DFT results

rev-vdW-DF2 predicts that FeCoS2 (P-4m2) has a volume of 16 Å³ per atom.
r²SCAN+D3(BJ) predicts that BiSbTe₅ (Cm) has a volume of 38 Å³ per atom.
r²SCAN+D3(BJ) gives PdSe₂Cl₆ (P1̄) (under an applied pressure of 4 GPa) a volume of 23 Å³ per atom. In the lab, PdSe2Cl6 (C2/c) at ambient pressure shows a volume of 26.91 Å³/atom (diffraction).
LDA predicts that Si3Ge2Sn (P3m1) has a volume of 23 Å³ per atom.
PET-OMat-S (machine-learned potential) gives La3AuAl3Si2 (P-62m) a volume of 23 Å³ per atom.
HSE12+SOC gives Al₄ZnGa (P4/mmm) a volume of 16 Å³ per atom.
LAK gives LaIrAl6 (P4/mmm) a volume of 20 Å³ per atom.
LDA gives LaSbAs₂O₈ (I4̄) a volume of 12 Å³ per atom.
vdW-DF3-opt1 gives Sc₂AgGa₃ (Pmm2) (under an applied pressure of 16 GPa) a volume of 15 Å³ per atom.
MS-B86bl predicts that CoNiAgCu (Pmm2) has a volume of 13 Å³ per atom.
r2SCAN predicts that K₂ScH₅ (P4/mmm) has a volume of 20 Å³ per atom.
r²SCAN+D3(BJ) gives Pt₃TeSe₅ (R3) a volume of 22 Å³ per atom.
rMS-RPBEl gives LuNi₄Sn (F4̄3m) a volume of 14 Å³ per atom. As measured, LuNi4Sn (F-43m) has a volume of 14.18 Å³/atom (diffraction).
Stillinger-Weber (force field) predicts that CdZn2SeTe2 (Imm2) has a volume of 28 Å³ per atom.
PBEsol gives rhombohedral LaGaO₃ (R3̄c) (+3.6% equibiaxial strain in (0001)) a volume of 12 Å³ per atom. As measured, unstrained LaGaO3 (R-3c) has a volume of 11.91 Å³/atom (diffraction).
MACE-MPA-0 (machine-learned potential) gives Pd₃Au (Pmm2) a volume of 16 Å³ per atom.
r²SCAN+D3(BJ) gives NbO (Pm3̄m) a volume of 12 Å³ per atom. Measurements on it find a volume of 12.44 Å³/atom (diffraction).
r²SCAN+D4 predicts that BaSrSe₂O₆ (R3̄) has a volume of 18 Å³ per atom.
r2SCAN gives TaTiW2 (Fm-3m) a volume of 16 Å³ per atom.
SOGGA predicts that Zr6Ti4CuAg (I4/mmm) has a volume of 19 Å³ per atom.
HSE06 predicts that In₃Ga₂P₂Sb₃ (R3m) (+0.5% uniaxial strain parallel to [0001]) has a volume of 29 Å³ per atom.
r²SCAN-L predicts that AgAuZnSiSe₄ (I4̄) has a volume of 24 Å³ per atom.
r2SCAN predicts that Sc₃Bi₂Te (C2/m) has a volume of 27 Å³ per atom.
MS2 predicts that HfRu2Ge (P4/mmm) has a volume of 15 Å³ per atom.
PET-MAD-S 1.6 (machine-learned potential) gives In2SbP (Cm) a volume of 30 Å³ per atom.
LAK predicts that MnCo₃ (Pm3̄m) has a volume of 13 Å³ per atom.
HISS gives Ti₄N (Pm3̄m) a volume of 14 Å³ per atom.
r2SCAN predicts that Li₃H₃I₂ClBr₃ (Cm) (-0.5% equibiaxial strain in (001)) has a volume of 26 Å³ per atom.
r2SCAN gives ordered Mg₀.₄Zn₀.₆Te (I4̄m2) (-0.75% uniaxial strain parallel to [110]) a volume of 31 Å³ per atom.
r2SCAN gives Ag2NiCu (P4/mmm) a volume of 14 Å³ per atom.
PBEsol predicts that Ag₂SbAlSe₄ (I4̄) has a volume of 27 Å³ per atom.
vdW-DF2 gives Nb₄Co₄Ga₂BiSb (I4̄) a volume of 18 Å³ per atom.